Formula & Space group & Functional & Remark & Result & experimental value \\
\hline
Tl3Bi2Mn2Cl13 & P1 & r2SCAN & - & largest atomic magnetic moment 4.40 Bohr magnetons; μ_0M_s 0.00 T; min(E_non-FM) − EFM -1 meV per magnetic atom & - \\
LaRhBi & F-43m & r2SCAN & - & largest atomic magnetic moment 0.15 Bohr magnetons; μ_0M_s 0.05 T; unsigned degree of spin polarisation at EF 25 %; min(E_non-FM) − EFM 1 meV per magnetic atom & - \\
La2TiO4 & I4/mmm & r2SCAN & - & largest atomic magnetic moment 0.66 Bohr magnetons; μ_0M_s 0.00 T; unsigned degree of spin polarisation at EF 0.0 %; min(E_non-FM) − EFM -10 meV per magnetic atom & - \\
MnFeF6 & I4/mmm & r2SCAN+U & - & largest atomic magnetic moment 4.03 Bohr magnetons; μ_0M_s 0.00 T; min(E_non-FM) − EFM -52 meV per magnetic atom & - \\
La6Ni4O13 & Amm2 & r2SCAN+U & - & largest atomic magnetic moment 1.60 Bohr magnetons; μ_0M_s 0.00 T; min(E_non-FM) − EFM -106 meV per magnetic atom & - \\
Mn2F5 & P-1 & r2SCAN+U+rVV10 & - & largest atomic magnetic moment 4.10 Bohr magnetons; μ_0M_s 0.00 T; min(E_non-FM) − EFM -6 meV per magnetic atom & - \\
Cu3MnCr4O12 & Im-3 & r2SCAN & - & largest atomic magnetic moment 4.51 Bohr magnetons; μ_0M_s 0.00 T; unsigned degree of spin polarisation at EF 0.0 %; min(E_non-FM) − EFM -60 meV per magnetic atom & - \\
LaCrSb3 & Pbcm & PBE & - & largest atomic magnetic moment 2.64 Bohr magnetons; μ_0M_s 0.00 T; unsigned degree of spin polarisation at EF 0.0 %; min(E_non-FM) − EFM -25 meV per magnetic atom & ordered moment 1.91 μB (single crystal, for Cr, 10 K, neutron diffraction), net moment 0.322 μB/atom (roughly, in 5 T along the easy axis, at 2 K, by SQUID magnetometry, on a single crystal) \\
Sr2MnO4 & I4/mmm & r2SCAN & - & largest atomic magnetic moment 2.43 Bohr magnetons; μ_0M_s 0.00 T; min(E_non-FM) − EFM -70 meV per magnetic atom & ordered moment 2.42 μB (K2NiF4 type, for Mn, along c, neutron diffraction) \\
NaCuFe2Se3S & Cm & r2SCAN & - & largest atomic magnetic moment 3.35 Bohr magnetons; μ_0M_s 0.00 T; min(E_non-FM) − EFM -405 meV per magnetic atom & - \\
SrRh3Cu2 & P6/mmm & r2SCAN & - & largest atomic magnetic moment 0.49 Bohr magnetons; μ_0M_s 0.00 T; unsigned degree of spin polarisation at EF 0.0 %; min(E_non-FM) − EFM -19.9 meV per magnetic atom & - \\
LaNdFe2O6 & Pmc21 & r2SCAN+U & 4f moments left out & largest atomic magnetic moment 3.92 Bohr magnetons; μ_0M_s 0.00 T; min(E_non-FM) − EFM -233 meV per magnetic atom & - \\
Co2O(PO4) & P-1 & r2SCAN+U & - & largest atomic magnetic moment 2.49 Bohr magnetons; μ_0M_s 0.00 T; min(E_non-FM) − EFM -2 meV per magnetic atom & - \\
Z-phase CrTaN & P4/nmm & r2SCAN & - & largest atomic magnetic moment 0.89 Bohr magnetons; μ_0M_s 0.00 T; unsigned degree of spin polarisation at EF 0.0 % & - \\
UTa3WC5 & R3m & r2SCAN & the magnetic order is undecided & largest atomic magnetic moment 0.98 Bohr magnetons; μ_0M_s 0.00 T; unsigned degree of spin polarisation at EF 0.0 %; min(E_non-FM) − EFM -3 meV per magnetic atom & - \\
SrLaNiO4 & Cmmm & r2SCAN & - & largest atomic magnetic moment 1.31 Bohr magnetons; μ_0M_s 0.00 T; min(E_non-FM) − EFM -75 meV per magnetic atom & - \\
Cs2AlCrF6 & Fm-3m & r2SCAN+U & the magnetic order is undecided & largest atomic magnetic moment 4.21 Bohr magnetons; μ_0M_s 0.36 T; min(E_non-FM) − EFM 0.0 meV per magnetic atom & - \\
Mn5As2Te2 & P-3m1 & r2SCAN+rVV10 & - & largest atomic magnetic moment 4.39 Bohr magnetons; μ_0M_s 0.00 T; min(E_non-FM) − EFM -328 meV per magnetic atom & - \\
LiFe2N2 & Cc & r2SCAN & - & largest atomic magnetic moment 3.02 Bohr magnetons; μ_0M_s 0.00 T; min(E_non-FM) − EFM -498 meV per magnetic atom & - \\
YMnPt & P63/mmc & r2SCAN & - & largest atomic magnetic moment 3.79 Bohr magnetons; μ_0M_s 0.00 T; unsigned degree of spin polarisation at EF 0.0 %; min(E_non-FM) − EFM -68 meV per magnetic atom & - \\
NpCuPO & P4/nmm & PBE & - & largest atomic magnetic moment 2.78 Bohr magnetons; μ_0M_s 0.62 T; unsigned degree of spin polarisation at EF 93 %; min(E_non-FM) − EFM 36 meV per magnetic atom & - \\
Mn3NiZnB4 & Imm2 & r2SCAN & - & largest atomic magnetic moment 2.69 Bohr magnetons; μ_0M_s 1.08 T; unsigned degree of spin polarisation at EF 17 %; min(E_non-FM) − EFM 2 meV per magnetic atom & - \\
U3B2C3 & Cmmm & r2SCAN & - & largest atomic magnetic moment 1.37 Bohr magnetons; μ_0M_s 0.00 T; unsigned degree of spin polarisation at EF 0.0 %; min(E_non-FM) − EFM -11 meV per magnetic atom & - \\
MnAlSb2O6 & P1 & r2SCAN+rVV10 & - & largest atomic magnetic moment 3.22 Bohr magnetons; μ_0M_s 0.00 T; min(E_non-FM) − EFM -15 meV per magnetic atom & - \\